DFT results

[BEEF-vdW] BaMoF6 in R-3m, (11-20) surface, 7.5 Å film: largest spin moment on one atom = 1.700 μB
[r2SCAN meta-GGA] trigonal O1 Zr2 in #164: density of states within about 0.2 eV of the Fermi level = 0.292 states/eV per atom, mean Fermi velocity = 5.583 10⁵ m/s
[r2SCAN meta-GGA] monoclinic Co4 Fe1 Ni2 Pd1 in #6: density of states within about 0.4 eV of the Fermi level = 0.882 states/eV per atom, spin polarisation near the Fermi level = -67.91 %, largest spin moment on one atom = 3.005 μB, energy of mixing from FeCo4Pd3 and FeCo4Ni3 in the Pm structure = 14.10 meV/atom
[SCAN] orthorhombic Ag2 Ba1 Se2 Si1 Te2 in #42, (110)-oriented surface, 14.5 Å film: electron affinity = 3.81 eV
[r2SCAN meta-GGA] Mn2Pt6Ni in Fmmm, (010) surface, 11.3 Å film (remark: not the ground state): surface energy = 1.68 J/m2
[HSE06 hybrid DFT] monoclinic Bi3 Ga1 O6 in #14, (001)-oriented surface, 12.2 Å film: calculated smallest direct gap = 3.249 eV
[r²SCAN+rVV10] HfTi5C2N4 in Pmm2, Zr substituting for Ti (site 5 of 5), 1 in 20: density of states within about 0.4 eV of the Fermi level = 0.338 states/eV per atom
[DFT (PBEsol)] Ca3N2 in P-3m1, (11-20) surface, 9.6 Å film: electron affinity = 2.22 eV
[r²SCAN-L] rhombohedral Br2 I1 K1 in #166, neutral I(Br) defect, 28-atom cell, from the pure elements (remark: doubtful: it includes the strain energy of another functional's geometry): defect formation energy = 0.32 eV
[r2SCAN meta-GGA] hexagonal Cd1 S2 Se1 Zn2 in #186, (10-10)-oriented surface, 10.3 Å film: surface energy = 0.38 J/m2
[vdW-DF] trigonal Hg1 Mg2 S8 Zn5 in #156, neutral V(S) defect (site 8 of 8), 64-atom cell, from the pure elements (remark: doubtful: it includes the strain energy of another functional's geometry): defect formation energy = 3.81 eV
[r2SCAN meta-GGA] Al2PAs in Pca21, (100) surface, 3.4 Å film: calculated smallest direct gap = 2.501 eV
[rMS-RPBEl] tetragonal NdTe2 (neodymium ditelluride) in #129: largest spin moment on one atom = 2.948 μB
[DFT-LDA] triclinic FeN4 (iron tetranitride) in #2, (110)-oriented surface, 7.1 Å film: calculated band gap = 0.00 eV
[r²SCAN+D3(BJ)] InAlSb2 in Cm, (010) surface, 8.4 Å film (remark: doubtful): density of states within about 0.2 eV of the Fermi level = 0.329 states/eV per atom
[SOGGA] rhombohedral O6 Ru1 Sc1 Sr2 in #148, F(O) defect, 1 in 18 (remark: not the ground state; doubtful: it includes the strain energy of another functional's geometry): substitution energy = -1.07 eV
[DFT (PBEsol)] monoclinic Ir1 P1 Te1 in #14 (remark: doubtful): static permittivity = 23.6
[r²SCAN+SOC] tetragonal Mo3 Ta2 in #123, Nb(Mo) defect (site 2 of 4), 8.33% Nb: density of states within about 0.4 eV of the Fermi level = 0.672 states/eV per atom
[DFT (PBEsol)] tetragonal Ag2 Au1 in #139, Pd(Ag) defect, 1 in 18 (remark: doubtful): substitution energy = -0.35 eV
[r2SCAN meta-GGA] hexagonal Cu10 Sn3 in #176, Pb(Sn) defect, 1 in 6: substitution energy = 0.76 eV
[HSE06 hybrid DFT] trigonal Ni2 Si6 Ti1 in #164, (10-10)-oriented surface, 12.8 Å film: density of states within about 0.2 eV of the Fermi level = 0.237 states/eV per atom
[DFT (PBEsol)] rhombohedral Ag3 Co3 Cu1 in #160, (11-20)-oriented surface, 5.3 Å film: net moment = 0.75 μB/atom
[DFT-LDA] 1T-silicon ditelluride (remark: doubtful): density of states within about 0.4 eV of the Fermi level = 0.398 states/eV per atom
[HISS+SOC] rhombohedral Cs3 F6 Ga1 in #148, (11-20)-oriented surface, 6.7 Å film: ionization energy = 8.75 eV
[SevenNet-l3i5 (machine-learned potential)] monoclinic Hf1 N4 Ti3 Zr8 in #12: bulk modulus = 131 GPa
[r2SCAN meta-GGA] trigonal Cr1 Mo2 N4 Nb1 in #156, Sb(Nb) defect, 1 in 4: density of states within about 0.4 eV of the Fermi level = 0.451 states/eV per atom
[PET-OMat-S (machine-learned potential)] cubic MnO2 (manganese dioxide) in #227 (remark: not the ground state): volume = 11.6 Å³/atom; vs observed: MnO2 (P42/mnm): volume 9.24 Å³/atom (diffraction)
[r²SCAN+D3(BJ)-ATM] monoclinic Mg1 Nb2 O8 Ti1 in #5, neutral V(O) defect (site 4 of 4), 24-atom cell: calculated widest gap near the Fermi level = 2.381 eV, calculated gap between filled and empty levels = 0.406 eV
[DFT (PBEsol)] Al2BAs3 in I-4m2, (100) surface, 3.8 Å film: ionization energy = 5.03 eV
[r2SCAN meta-GGA] orthorhombic Cd4 Mg2 Se1 Te5 in #25, neutral V(Te) defect (site 4 of 5), 24-atom cell: calculated widest gap near the Fermi level = 1.494 eV, calculated gap between filled and empty levels = 1.494 eV
[HSE12s] monoclinic Ge2 Ir1 in #12 (remark: doubtful): density of states within about 0.4 eV of the Fermi level = 0.268 states/eV per atom
[rVV10] SiGe in Imm2, neutral Si vacancy (site 5 of 5), 32-atom cell, Ge-rich (remark: doubtful: it includes the strain energy of another functional's geometry): defect formation energy = 2.32 eV